Calculated properties

cubic La₃ScS [Pm-3m, cubic] by r2SCAN -> average volume per atom 34.7 Å³/atom
orthorhombic Na₂CdCl₄ [Cmmm, orthorhombic] by r2SCAN -> average volume per atom 25.0 Å³/atom
tetragonal Ba₃Sc₂Cu₂O₅S₂ [I4/mmm, tetragonal], uniaxially strained by -2.25% along [001] by r2SCAN -> average volume per atom 16.5 Å³/atom
tetragonal HfSnO₄ [I-4m2, tetragonal] by PBEsol -> average volume per atom 13.9 Å³/atom
Sc2RuZn2 [I4/mmm] by PBEsol -> average volume per atom 16.5 Å³/atom
c-boron nitride, uniaxially strained by -0.5% along [111] by r2SCAN -> average volume per atom 5.9 Å³/atom; vs experimental value: unstrained BN (F-43m): volume 5.91 Å³/atom (diffraction)
full-Heusler ScPd₂Sn by AM05 -> average volume per atom 17.1 Å³/atom; vs experimental value: volume 17.19 Å³/atom (diffraction)
orthorhombic ordered BaSn₀.₅Ge₀.₅ [Amm2, orthorhombic], +1.5% biaxial strain parallel to (001) by optB88-vdW -> average volume per atom 38.6 Å³/atom